Computed values

Compound	Space group	Case	Method	Remark	Result	experimental value
HfTa2C3	No. 164	-	GGA-PBE	-	density of states within about 0.2 eV of the Fermi level 0.269 states/eV per atom; shear modulus (Hill average) 214.8 GPa; Young's modulus (Hill average) 519.1 GPa; elastic constant C11 569.8 GPa; elastic constant C12 142.3 GPa; elastic constant C13 175.8 GPa	-
Ti2ZrNbSi8	No. 8	As at the Si position (site 3 of 6), sublattice concentration 1/32	GGA-PBEsol	-	density of states within about 0.4 eV of the Fermi level 0.370 states/eV per atom	-
InAlBAs3	P3m1	(11-20) surface, 3.9 Å film	WC	doubtful: it includes the strain energy of another functional's geometry	surface energy 0.41 J/m2	-
LuScO3	No. 156	Pb at the Sc position, sublattice concentration 1/6	TPSS	doubtful: it includes the strain energy of another functional's geometry	substitution energy 7.15 eV	-
Mo3ReS8	Pmm2	I substituting for S (site 1 of 4), 1 in 16	PBE+D3(BJ)	-	lattice constant a 3.148 Å; lattice constant b 12.87 Å; lattice constant c 5.437 Å; mean distance from the doped site to its 3 nearest neighbours 2.963 Å; change in volume per atom 7.039 %	-
InAlO3 (11-20) surface	No. 161	10.3 Å slab	vdW-DF-cx	-	calculated smallest direct gap 1.848 eV	-
TaTiRu2	P4/mmm	-	GGA-PBE	-	density of states within about 0.2 eV of the Fermi level 0.760 states/eV per atom; mean Fermi velocity 3.183 10⁵ m/s	-
AuBr	No. 138	ultrathin sheet, 1 monolayer	rev-vdW-DF2	-	ionization energy 5.54 eV	-
AgCu3O2	No. 166	-	GGA-PBE	-	calculated band gap 0.71 eV	-
In4AlGa3Se4Te4	-	sheet	PW91	doubtful	ionization energy 5.08 eV	-
HfTi2N3	No. 139	-	MACE-MPA-0 (machine-learned potential)	-	bulk modulus 257 GPa	-
YTaO4	P21	(100) surface, 10.3 Å film	HSE06@PBE	-	calculated smallest direct gap 4.905 eV	bulk YTaO4 (C2/c): band gap 5.0 eV (transmittance)